Computed values

When rock-salt SnS [Fm-3m] is calculated with DFT-r2SCAN, the shear modulus (Hill average) is 34.21 GPa, the Young's modulus (Hill average) is 86.52 GPa, the elastic constant C11 is 149.4 GPa, the elastic constant C12 is 17.11 GPa, the elastic constant C44 is 21.27 GPa and the Poisson's ratio (Hill average) is 0.264. In the lab, SnS (Pnma) shows a shear modulus of 23.1 GPa (at room temperature, from the speeds of sound, on a sintered polycrystal), a Young's modulus of 39.6 GPa (ultrasonic pulse echo) and a Poisson's ratio of 0.37 (ultrasonic pulse echo).
When BiNaO3 [R3c] is calculated with MACE-MPA-0 (machine-learned potential), the shear modulus (Hill average) is 43.51 GPa, the Young's modulus (Hill average) is 111.7 GPa, the elastic constant C11 is 153.0 GPa, the elastic constant C12 is 63.08 GPa, the elastic constant C13 is 59.08 GPa and the elastic constant C33 is 114.4 GPa.
We ran SevenNet-0 (machine-learned potential) on BeHg2STe2 [Imm2] (remark: doubtful: it relaxed to a cell whose proportions differ from the given one's by over 8%) and found that its shear modulus (Hill average) is 10.24 GPa, its Young's modulus (Hill average) is 28.52 GPa, its Poisson's ratio (Hill average) is 0.393, its longitudinal speed of sound in a polycrystal is 2.894 km/s, its transverse speed of sound in a polycrystal is 1.217 km/s and its elastic Debye temperature is 135.1 K.
We ran MACE-MPA-0 (machine-learned potential) on Cs2Na2Sb2O5 [Cm] and found that its shear modulus (Hill average) is 5.87 GPa, its Young's modulus (Hill average) is 15.52 GPa, its Poisson's ratio (Hill average) is 0.323, its longitudinal speed of sound in a polycrystal is 2.453 km/s, its transverse speed of sound in a polycrystal is 1.254 km/s and its elastic Debye temperature is 141.7 K.
When ordered Sc0.5Ga0.5N [R-3m] is calculated with DFT-PBEsol, the shear modulus (Hill average) is 103.9 GPa, the Young's modulus (Hill average) is 269.2 GPa, the elastic constant C11 is 426.8 GPa, the elastic constant C12 is 138.2 GPa and the elastic constant C13 is 103.7 GPa.
We ran EAM (force field) on CuW [Pm-3m] (remark: doubtful: the cell is unstable against strain in DFT) and found that its shear modulus (Hill average) is 102.9 GPa, its Young's modulus (Hill average) is 272.3 GPa, its elastic constant C11 is 348.1 GPa, its elastic constant C12 is 211.5 GPa, its elastic constant C44 is 135.5 GPa and its Poisson's ratio (Hill average) is 0.323.
When Zn3SeTe2 [C222] is calculated with PET-OMat-S (machine-learned potential), the shear modulus (Hill average) is 27.01 GPa, the Young's modulus (Hill average) is 68.96 GPa, the Poisson's ratio (Hill average) is 0.277, the longitudinal speed of sound in a polycrystal is 3.843 km/s, the transverse speed of sound in a polycrystal is 2.135 km/s and the elastic Debye temperature is 242.8 K.
When Al5AuW2 [P4/mmm] is calculated with PET-OMAD-S (machine-learned potential), the shear modulus (Hill average) is 75.99 GPa, the Young's modulus (Hill average) is 196.7 GPa, the elastic constant C11 is 233.2 GPa, the elastic constant C12 is 173.9 GPa, the elastic constant C13 is 85.86 GPa and the elastic constant C33 is 277.9 GPa.